First-principles data

Li2AmBr6 (space group P-31m) by r2SCAN+rVV10 => volume 27.9 Å³ per atom
orthorhombic Al₂CoY (space group Cmcm) by r2SCAN => field gradient Vzz (Al) 2.42 ×10²¹ V/m², field gradient's asymmetry (Al) 0.15, quadrupole coupling size (Al) 8.57 MHz, highest NQR line (Al) 2.56 MHz
Y6As3P2Te (space group C2/m) by r2SCAN => colour CIELAB (L*) 66, colour CIELAB (a*) -1, colour CIELAB (b*) 0.00, colour CIELAB (C*) 1
monoclinic GaPd₈Si₂ (space group C2/m) by r2SCAN => mean Bader charge (Pd) -0.33 e, mean Bader charge (Ga) 0.61 e, mean Bader charge (Si) 1.00 e
monoclinic TaNaS₃ (space group C2/c) by r2SCAN => distance to the next valence band 0.00 eV
orthorhombic GeSeS (space group Pmm2) by r2SCAN+rVV10 => energy above hull 50 meV/atom, cohesive energy 3.58 eV/atom, density 4.19 g/cm³ [experiment: GeSeS (β): density 3.6 g/cm³ (after shock compression)]
trigonal NbTa₂ (space group P3̄m1) by r2SCAN => volume 18.0 Å³ per atom
tetragonal NiRb₃O₂ (space group P4₂/mnm) by r2SCAN+rVV10 shifted to the HSE06 gap => theoretical onset above band gap 0.96 eV, onset of direct absorption at 10 per μm 4.30 eV, direct absorption at 589 nm 0.00 per μm, efficiency of an ideal solar cell 0.5 μm thick by direct absorption 1.8 %
orthorhombic Pu₂K₂Cl₇ (space group Cmmm) by r2SCAN+U => net moment 1.00 μB per atom
rocksalt LaP by r2SCAN+rVV10 => bulk modulus 78 GPa [experiment: bulk modulus 67 GPa]
Mg3RhBi (space group Pm) by r2SCAN => plasma frequency 3.48 eV, rms Fermi velocity 5.55 ×10⁵ m/s, resistivity times mean free path 24.8 ×10⁻¹⁶ Ω m², lowest plasma frequency 2.03 eV, highest plasma frequency 4.63 eV, resistivity times mean free path along best axis 15.5 ×10⁻¹⁶ Ω m²
tetragonal RhLaGeO (space group P4/nmm) by r2SCAN => electrons per atom (filled shells, La 5d) 1.4, band centre from the Fermi level (filled shells, La 5d) -3.98 eV, electrons per atom (filled shells, La 4f) 0.2, band centre from the Fermi level (filled shells, La 4f) -3.24 eV, electrons per atom (filled shells, Rh 4d) 8.4, band centre from the Fermi level (filled shells, Rh 4d) -2.62 eV
ScRuIrGa (space group F-43m) by r2SCAN => theoretical band gap with spin-orbit coupling 0.00 eV
monoclinic Al₂Au₄La₃ (space group C2/m) by r2SCAN => electrons per atom (filled shells, La 5d) 2.2, band centre from the Fermi level (filled shells, La 5d) -2.50 eV, electrons per atom (filled shells, La 4f) 0.2, band centre from the Fermi level (filled shells, La 4f) -2.02 eV, electrons per atom (filled shells, Au 5d) 9.5, band centre from the Fermi level (filled shells, Au 5d) -5.08 eV
orthorhombic Sn₂CoSc (space group Cmcm) by r2SCAN => resistivity times mean free path along worst axis 28.7 ×10⁻¹⁶ Ω m², spin polarisation of current 20 %
rhombohedral Mn₃TeO₆ (space group R3̄) by r2SCAN+U => bulk modulus 130 GPa
monoclinic ZnPH (space group Cc) by r2SCAN => energy of formation -0.14 eV per atom
tetragonal RhNiNb₂ (space group P4/mmm) by r2SCAN => field gradient Vzz (Nb) -2.13 ×10²¹ V/m², field gradient's asymmetry (Nb) 0.23, quadrupole coupling size (Nb) 16.4 MHz, highest NQR line (Nb) 2.73 MHz, field gradient Vzz (Ni) -1.71 ×10²¹ V/m², field gradient's asymmetry (Ni) 0.00
triclinic VCsPS₅ (space group P1̄) by r2SCAN+rVV10 => shear modulus 6.8 GPa, Young's modulus 17.3 GPa, Poisson ratio 0.27, density 3.03 g/cm³, hydrostatic bulk modulus 7.9 GPa, universal anisotropy index 12
VAlGe (space group P3212) by r2SCAN => states at the Fermi level per eV per atom of its element (V 3d) 0.90, states at the Fermi level per eV per atom of its element (Al 3p) 0.12, states at the Fermi level per eV per atom of its element (Ge 4s) 0.015, states at the Fermi level per eV per atom of its element (Ge 4p) 0.12
orthorhombic IrMoSi (space group Pnma) by r2SCAN => elastic constant (C44) 137 GPa, elastic constant (C55) 133 GPa, elastic constant (C66) 173 GPa
orthorhombic In₂Cu₃La (space group Cmmm) by r2SCAN => electrons per atom (filled shells, In 5s) 1.1, band centre from the Fermi level (filled shells, In 5s) -5.95 eV, electrons per atom (filled shells, In 5p) 2.4, band centre from the Fermi level (filled shells, In 5p) -2.79 eV
Fr2HfTe3O12 (space group R-3m) by r2SCAN => electron mass (in the ab plane) 0.43 m_e, electron mass (along c) 0.38 m_e
hexagonal RuCaO₃ (space group P6₃22) by r2SCAN => mean Bader charge (Ca) 1.63 e, mean Bader charge (Ru) 1.70 e, mean Bader charge (O) -1.11 e
tetragonal Zn₅RhNi₂Mg₂ (space group P4/mbm) by r2SCAN => field gradient Vzz (Mg) -2.31 ×10²¹ V/m², field gradient's asymmetry (Mg) 0.86, quadrupole coupling size (Mg) 11.1 MHz, highest NQR line (Mg) 3.00 MHz, field gradient Vzz (Ni) -1.30 ×10²¹ V/m², field gradient's asymmetry (Ni) 0.37
tetragonal LaCa₃Te₄ (space group I4/mmm) by r2SCAN+rVV10 => width of hyperbolic range 0.00 eV, mean interband ε2 from 800 to 2500 nm 0.85
orthorhombic AlAgS₂ (space group Pna2₁) by r2SCAN => mean electron mass 0.25 electron masses
monoclinic Sn₂MnY₂ (space group C2/m) by r2SCAN => resistivity times mean free path along worst axis 103 ×10⁻¹⁶ Ω m²
triclinic TiBr₃ (space group P1̄) by r2SCAN+U+rVV10 => volume 28.6 Å³ per atom [experiment: volume 27.89 Å³/atom (diffraction)]
orthorhombic Ga₄Ag (space group Imma) by r2SCAN => energy of formation 0.10 eV per atom
orthorhombic Ga₃AgCa₂ (space group Fmmm) by r2SCAN => mean Bader basin volume (Ca) 14.2 Å³, mean Bader basin volume (Ag) 27.0 Å³, mean Bader basin volume (Ga) 25.3 Å³
C12H11N3OS (space group P-1) by r2SCAN+rVV10 => elastic constant (C24) 6.3 GPa, elastic constant (C25) -2.6 GPa, elastic constant (C26) -1.7 GPa, elastic constant (C34) -1.4 GPa, elastic constant (C35) -3.7 GPa, elastic constant (C36) 1.1 GPa